Computed values

cubic Tl2TeCl6 (space group Fm-3m, No. 225)
functional: MACE-MPA-0 (machine-learned potential)
average volume per atom: 31.2 Å³/atom
experiment: volume = 28.68 Å³/atom (diffraction)

monoclinic Ga2Al4As3Sb3 (space group Cm, No. 8), (100) biaxial strain, ε = -1.5%
functional: PBEsol
average volume per atom: 25.4 Å³/atom

orthorhombic ordered InP0.4Sb0.6 (space group Imm2, No. 44), -1% uniaxial strain parallel to [010]
functional: LDA
average volume per atom: 29.9 Å³/atom

trigonal B2NP (space group P3m1, No. 156)
functional: rVV10
average volume per atom: 9.0 Å³/atom

tetragonal CsKNO8Br (space group I-4m2, No. 119)
functional: PBE
average volume per atom: 18.6 Å³/atom

orthorhombic TiSi (titanium monosilicide) (space group Cmmm, No. 65)
functional: rSCAN
average volume per atom: 14.4 Å³/atom

tetragonal Ta2S5 (space group I4/mmm, No. 139)
functional: r²SCAN
average volume per atom: 33.9 Å³/atom

cubic thallium bromide (space group Pm-3m, No. 221)
functional: LDA
average volume per atom: 28.4 Å³/atom
experiment: volume = 31.52 Å³/atom (diffraction)

tetragonal HfWTe8 (space group P422, No. 89), (001) biaxial strain, ε = -0.75%
functional: MACE-MPA-0 (machine-learned potential)
average volume per atom: 29.7 Å³/atom

monoclinic PdNiSi2 (space group P2_1/m, No. 11), (001) biaxial strain, ε = +4.5%
functional: PET-OMat-S (machine-learned potential)
average volume per atom: 14.1 Å³/atom

wurtzite aluminum antimonide (space group P6_3mc, No. 186)
functional: PBEsol
average volume per atom: 29.3 Å³/atom
experiment: AlSb (F-43m): volume = 28.86 Å³/atom (diffraction)

rhombohedral Sr2Hg4TlIn (space group R-3m, No. 166), -3.6% uniaxial strain parallel to [0001]
functional: PBEsol
average volume per atom: 25.8 Å³/atom

monoclinic SnGeSb4Te8 (space group C2/m, No. 12), (100) biaxial strain, ε = -1.6%
functional: PBE
average volume per atom: 30.6 Å³/atom

cubic lead zirconate (space group Pm-3m, No. 221), pressurized to 8 GPa
functional: PBEsol
average volume per atom: 13.5 Å³/atom
experiment: PbZrO3 (Pbam) at ambient pressure: volume = 14.27 Å³/atom (100 K, diffraction)

tetragonal Li2Fe2PAs (space group P4mm, No. 99), spins antiparallel between neighbouring (001) planes
functional: PBE
average volume per atom: 14.0 Å³/atom

cubic diamond (carbon)
functional: MACE-MPA-0 (machine-learned potential)
average volume per atom: 5.7 Å³/atom
experiment: volume = 5.67 Å³/atom (313 K, diffraction)

trigonal CdHgSeTe (space group P3m1, No. 156), (0001) biaxial strain, ε = -1%
functional: PBE+SOC
average volume per atom: 32.8 Å³/atom

monoclinic LiNbO3 (lithium niobate) (space group C2/m, No. 12), +0.8% uniaxial strain parallel to [010]
functional: PBEsol
average volume per atom: 12.0 Å³/atom
experiment: unstrained LiNbO3 (R3c): volume = 10.55 Å³/atom (diffraction)

orthorhombic TiNbAl2 (space group Pmmm, No. 47)
functional: TPSS
average volume per atom: 16.3 Å³/atom

orthorhombic ordered TiSi0.5Ge0.5 (space group Pmma, No. 51)
functional: r²SCAN
average volume per atom: 17.5 Å³/atom

orthorhombic TaMo3S8 (space group Pmm2, No. 25), -0.8% uniaxial strain parallel to [001]
functional: r2SCAN+D3(BJ)
average volume per atom: 18.1 Å³/atom

orthorhombic Lu2TaNbO8 (space group Immm, No. 71), +1.2% uniaxial strain parallel to [001]
functional: PBEsol
average volume per atom: 12.8 Å³/atom

LuS (space group F-43m)
functional: PBEsol
average volume per atom: 25.5 Å³/atom
experiment: LuS (Fm-3m): volume = 18.85 Å³/atom (diffraction)

rhombohedral ordered AlP0.75As0.25 (space group R3m, No. 160)
functional: PBE
average volume per atom: 21.5 Å³/atom